We ran r2SCAN on monoclinic Sc3IrC4 in C2/m and found that its ΔE_f is -0.63 eV atom⁻¹.

In the lab, Ta2C (P-3m1) shows a formation enthalpy of -51 kcal/mol (298 K). When α-tantalum hemicarbide is calculated with r2SCAN, the ΔE_f is -0.70 eV atom⁻¹.

When the (001) surface of tetragonal tristrontium aluminate (Sr3Al2O6) in I4/mmm is calculated with r2SCAN, the E_surf is 0.70 J m⁻².

When the (130) surface of Bi2InSe4I in Cmcm is calculated with r2SCAN+rVV10, the E_surf is 0.38 J m⁻².

When NaBC in P63/mmc is calculated with r2SCAN, the mass density is 2.68 g cm⁻³, the energy above the convex hull of competing phases is 24 meV per atom and the cohesive energy of the solid is 5.08 eV atom⁻¹.

We ran r2SCAN on the (001) surface of tetragonal BaO2 in I4/mmm and found that its E_surf is 0.34 J m⁻².

We ran r2SCAN+rVV10 on monoclinic C6H14N4 in P21/c and found that its mass density is 1.32 g cm⁻³, its energy above the convex hull of competing phases is 86 meV per atom and its cohesive energy of the solid is 4.27 eV atom⁻¹.

We ran r2SCAN on orthorhombic Mg2Pt4Si3 in Cmce and found that its G-modulus is 46 GPa and its E-modulus is 126 GPa.

When RbNiAs in P4/nmm is calculated with r2SCAN, the mass density is 3.96 g cm⁻³, the energy above the convex hull of competing phases is 40 meV per atom, the cohesive energy of the solid is 3.15 eV atom⁻¹ and the total DOS at the Fermi energy is 0.75 per eV per atom.

Experiment gives S (Fddd) a volume of 25.78 Å³/atom (diffraction). We ran r2SCAN+rVV10 on alpha-S in Fddd (no spin) and found that its volume is 25.0 Å3/atom.

When monoclinic Ca2TiWO6 in P21/c is calculated with r2SCAN+U, the ΔE_f is -3.03 eV atom⁻¹.

We ran r2SCAN+rVV10 on trigonal Bi4InTe7 in P-3m1 and found that its mass density is 7.47 g cm⁻³, its energy above the convex hull of competing phases is 21 meV per atom, its cohesive energy of the solid is 2.78 eV atom⁻¹ and its total DOS at the Fermi energy is 0.334 per eV per atom.

We ran PBEsol+DMFT at 600 K with a fixed double counting on Mn5B3 in I4/mcm and found that its magnetic-ion contribution to the states at the poorer edge of the DMFT gap (0 if there is no gap or a wide band sets it) is 0.00 % and its site-averaged persistent magnetic moment μ_Mn in DMFT is 1.16 μB.

We ran HSE06 on monoclinic AsSe2 in C2 and found that its theoretical bandgap is 1.77 eV.

We ran r2SCAN on hexagonal ScCuSi(11-21) surface in P-62m and found that its E_surf is 1.61 J m⁻².

When olivine Mn2GeS4 is calculated with HSE06, the theoretical bandgap is 2.16 eV.

When magnesium aluminate spinel in Fd-3m is calculated with HSE06, the theoretical minimum direct band gap is 7.19 eV.

We ran PBEsol+DMFT at 600 K, paramagnetic on Li2CuO2 in Immm (double counting: following, bands: pbesol, kelvin: 600) and found that its largest long-time local moment (z component, paramagnetic DMFT) is 0.86 μB and its largest instantaneous local magnetic moment along one axis from DMFT is 0.95 μB.

When Cs2AgF4 (phase not stated) is measured, the optical gap is 2.2 eV (optical absorption). We ran HSE06 on orthorhombic Cs2AgF4 in Cmce and found that its theoretical bandgap is 2.42 eV.

We ran PBEsol+DMFT at 600 K with a fixed double counting on D03 Fe3Ga (double counting: fixed, bands: pbesol, kelvin: 600) and found that its magnetic-ion contribution to the states at the poorer edge of the DMFT gap (0 if there is no gap or a wide band sets it) is 0.00 % and its site-averaged persistent magnetic moment μ_Fe in DMFT is 1.34 μB.

We ran r2SCAN on Zr3ZnS in Cmcm and found that its theoretical bandgap is 0.00 eV.

We ran HSE06 on cubic La3YO6 in Ia-3 and found that its theoretical minimum direct band gap is 4.77 eV and its theoretical band gap with SOC is 4.51 eV.

We ran HSE06 on beta-hafnium molybdate in C2/c and found that its theoretical minimum direct band gap is 4.45 eV and its theoretical band gap with SOC is 4.38 eV.

When tetragonal MgGa2GeN4(102) surface in I-42m is calculated with r2SCAN, the E_surf is 2.03 J m⁻².

We ran r2SCAN+rVV10 on orthorhombic Hg2CdSe2S(010) surface in Cmc21 and found that its E_surf is 0.34 J m⁻².

We ran r2SCAN on Zr3Co2 in C2/m (remark: the magnetic order is undecided) and found that its net magnetic moment μ is 0.09 μB/atom.

When hexagonal Rb2Te2(11-20) surface in P-62m is calculated with r2SCAN+rVV10, the E_surf is 0.24 J m⁻².

We ran r2SCAN on rhombohedral LiFeAlH6 in R3 (remark: the crystal is unstable) and found that its ΔE for H2 release is -0.51 eV per molecule.

When triclinic SiAsS in P-1 is calculated with r2SCAN+rVV10, the mass density is 3.22 g cm⁻³, the energy above the convex hull of competing phases is 67 meV per atom and the cohesive energy of the solid is 4.01 eV atom⁻¹.

We ran r2SCAN on monoclinic CsSbO2 in C2/c and found that its volume is 24.1 Å3/atom.

When monoclinic LaBi5O9 in Cm is calculated with r2SCAN with spin-orbit coupling, the E_g (r2SCAN+SOC) is 1.47 eV.

We ran r2SCAN on K2NiH5 in P4/mmm and found that its theoretical bandgap is 0.15 eV.